Calculated properties

When Ta$_{8}$Ru in I4/mmm, #139 (+3% isotropic strain within the (100) plane) is calculated with DFT-r2SCAN, the atomic volume is 18 A^3/atom. We ran DFT-HSE06 on TiNbAs in P4/nmm and found that its N(E) within ~0.2 eV of E$_{F}$ is 0.397 states/eV per atom. When NbMo$_{2}$Ni in R$\bar{3}$m, #166 is calculated with DFT-PBEsol, the atomic volume is 15 A^3/atom. We ran DFT (LDA) on triclinic tetrathiafulvalene (C$_{6}$H$_{4}$S$_{4}$) (under 1 GPa) (remark: doubtful) and found that its CBM effective mass is 3.16 m0. Measurements on As2SSe2 (amorphous) at ambient pressure find an optical gap of 1.62 eV (298 K, photon energy where absorption coefficient is about 8 cm-1, optical transmission). When As$_{2}$SSe$_{2}$ in C2/m, #12 (under 1 GPa) is calculated with rMS-RPBEl, the theoretical energy gap is 0.7 eV. We ran DFT (LDA) on LaCo$_{2}$Zn$_{2}$ in I4/mmm, #139 and found that its N(E) within ~0.2 eV of E$_{F}$ is 0.721 states/eV per atom. We ran r2SCAN+rVV10 on InBiSe$_{2}$ in R3m, #160 and found that its lattice parameter a is 4.159 Å, its lattice parameter c is 23.41 Å, its mass per unit volume is 6.843 g/cm3, its average nearest-neighbour interatomic distance is 2.960 Å, its minimum first-shell coordination distance d$_{min}$ of Se is 2.894 Å and its first-shell Se bond distance (max.) is 3.028 Å. We ran DFT-r2SCAN on MgHgCdTe$_{3}$ in P3m1, #156 and found that its hole eff. mass (directional harmonic avg.) is 0.204 m0. When LaCo in P6$_{3}$/mmc, #194 (+1% isotropic strain within the (0001) plane) is calculated with optB88-vdW (remark: doubtful), the net magnetic moment μ is 0.2 μB/atom. We ran DFT-PBEsol on Ag$_{3}$P$_{11}$ in Cm, #8 (under 1.5 GPa) and found that its CBM effective mass is 0.45 m0. As measured, GaS (P63/mmc) has a smallest direct gap of 2.92 eV (modulated reflectance at room temperature). When GaS in P$\bar{3}$m1, #164 is calculated with v2-sregTM, the theoretical min. direct gap is 1.955 eV. When V$_{6}$PtAl in Pm$\bar{3}$, #200 is calculated with DFT-r2SCAN, the bulk modulus B$_{0}$ is 207 GPa.